Calculated properties

rhombohedral CoCuSn$_6$ (R$\bar{3}$), (10$\bar{1}$0) surface plane, 3.5 Å film; HSE; calculated band gap E$_g$ 0.00 eV
BaSrSi (F-43m), (110) surface, 13.6 Å film; N12-SX; calculated band gap E$_g$ 0.35 eV
orthorhombic Mn$_2$Co$_3$PtNi$_2$ (Cmmm); AM05+SOC; calculated band gap E$_g$ 0.00 eV
tetragonal Y$_8$InSe$_4$ (I4/m), (101) surface plane, 7.5 Å film; HSE; calculated band gap E$_g$ 0.00 eV
Y8Bi2Te3S3 (C2/m); GGA-PBEsol; calculated band gap E$_g$ 0.00 eV
rock-salt tin arsenide (Fm$\bar{3}$m), (110) surface plane, 8.1 Å film; r²SCAN; calculated band gap E$_g$ 0.00 eV
rhombohedral ZnHfO$_3$ (R$\bar{3}$); HSE; calculated band gap E$_g$ 5.73 eV
tetragonal Mn$_2$CuCoSe$_4$ (P$\bar{4}$2m); r²SCAN; calculated band gap E$_g$ 0.00 eV
rhombohedral cadmium(II) chloride (CdCl$_2$) (R$\bar{3}$m), 2D sheet, 2 layers; LDA; calculated band gap E$_g$ 3.50 eV [measured: bulk CdCl2 (R-3m): band gap 6.4 eV (single crystal, near-normal-incidence reflectance)]
orthorhombic ordered Sn$_{0.5}$Ge$_{0.5}$Te (Fdd2), (100) surface plane, 15.1 Å film; HSE; calculated band gap E$_g$ 0.57 eV
VFeP (Pnma); r²SCAN; calculated band gap E$_g$ 0.00 eV
Lu$_2$ZrO$_5$, (001)-oriented film, about 11 Å thick (on the ordered crystal's own axes); GGA-PBEsol; calculated band gap E$_g$ 3.20 eV